Computed values

BaO (space group P6_3/mmc) was studied in r²SCAN, where its mass density equals 5.12 g cm⁻³ and its atomization energy per atom equals 5.16 eV atom⁻¹. Experiment gives BaO (Fm-3m) a cohesive energy of 233.3 kcal/mol (experimental atomization energy per formula unit). Experiment gives BaO (halite, Fm-3m) a density of 6.09 g/cm³ (calculated from molar volume). Ru2SiO4 (space group Fd-3m) was studied in r2SCANh, where its calculated min. direct gap equals 1.32 eV, its calculated band-gap energy (incl. SOC) equals 1.14 eV, its mass density equals 6.83 g cm⁻³ and its ΔE vs. competing phases equals 467 meV atom⁻¹. thortveitite-type Sc2Si2O7 was studied in r²SCAN, where its degree of cancellation of the positive thermal expansivity contribution by negative-γ phonon modes at T = 300 K (r2SCAN meta-GGA) equals 28 % and its mean linear thermal expansion coefficient at 300 K within the full quasi-harmonic approximation (r2SCAN) equals 2.6 ppm/K. Experimentally, it has a linear thermal expansion coefficient of 5.4 10⁻⁶/K (polycrystal, 295 to 1523 K, dilatometry up to 1250 °C). The (10-4) surface of Ca3La7Ce3N13 (space group Cm) was studied in r²SCAN (remark: may be polar), where its surface energy equals 0.77 J m-2. Within r²SCAN, the (101) surface of KBiP2S6 (space group P2_1) is found to have a surface energy of 0.17 J m-2. Sn2OIF (space group P2_1/m) was studied in r²SCAN, where its formation energy per atom equals -1.39 eV atom⁻¹. Within r²SCAN, ordered LiCd0.5Zn0.5InAsP (space group Fmm2) is found to have a formation energy per atom of -0.46 eV atom⁻¹. Rb3LiF4 (space group R-3c) was studied in the Bethe-Salpeter equation for an X-ray absorption spectrum (on r2SCAN's bands), where its X-ray absorption cross section at the first maximum of the lithium K edge from the Bethe–Salpeter equation equals 6.70 Mb.